First-principles data

When AuK (space group Fm-3m, no. 225) is calculated with LC-ωPBE, the atomic volume is 38.5 Å³ per atom.

We ran r2SCAN+D3(BJ)-ATM on Nb3Zr5 (space group P4/mmm, no. 123) and found that its atomic volume is 20.8 Å³ per atom.

We ran SOGGA11 on Sr2NF (space group Fd-3m) and found that its atomic volume is 21.1 Å³ per atom.

We ran SevenNet-l3i5 (machine-learned potential) on GaScBa (space group P4/nmm, no. 129) (remark: doubtful: it relaxed to a cell whose proportions differ from the given one's by over 8%) and found that its atomic volume is 32.5 Å³ per atom.

When BiBa4AsO8 (space group Cmmm, no. 65) is calculated with r²SCAN, the atomic volume is 16.7 Å³ per atom.

We ran SevenNet-l3i5 (machine-learned potential) on InCaI3 (space group Cmcm, no. 63) and found that its atomic volume is 43.5 Å³ per atom.

We ran r2SCANh on AlTlCu2OSe3 (space group P1, no. 1) and found that its atomic volume is 20.3 Å³ per atom.

When ordered Cs0.5Li0.5I (space group P4/nmm, no. 129) (+1.5% [001] uniaxial strain) is calculated with GAM, the atomic volume is 45.7 Å³ per atom.

When Sc3LuB8 (space group P6/mmm, no. 191) is calculated with r²SCAN, the atomic volume is 10.3 Å³ per atom.

We ran HSE06 on Sn4MgSe5 (space group C2/m, no. 12) and found that its atomic volume is 26.2 Å³ per atom.

When Ac2SeSBr2 (space group P-4m2) is calculated with PET-OMat-S (machine-learned potential), the atomic volume is 33.5 Å³ per atom.

When Al2SrH2 (space group P-3m1, no. 164) is calculated with LDA, the atomic volume is 15.4 Å³ per atom. When it is measured, the volume is 16.75 Å³/atom (diffraction).

We ran TM on InNi2Sc (space group Fm-3m, no. 225) and found that its atomic volume is 14.9 Å³ per atom.

We ran WC on Ga2AgNaTe4 (space group I-4, no. 82) and found that its atomic volume is 31.7 Å³ per atom.

We ran LDA on MoW2Si (space group Ama2, no. 40) and found that its atomic volume is 14.4 Å³ per atom.

When BaMgAg2Al2 (space group P-3m1) is calculated with r2SCAN-L, the atomic volume is 24.0 Å³ per atom.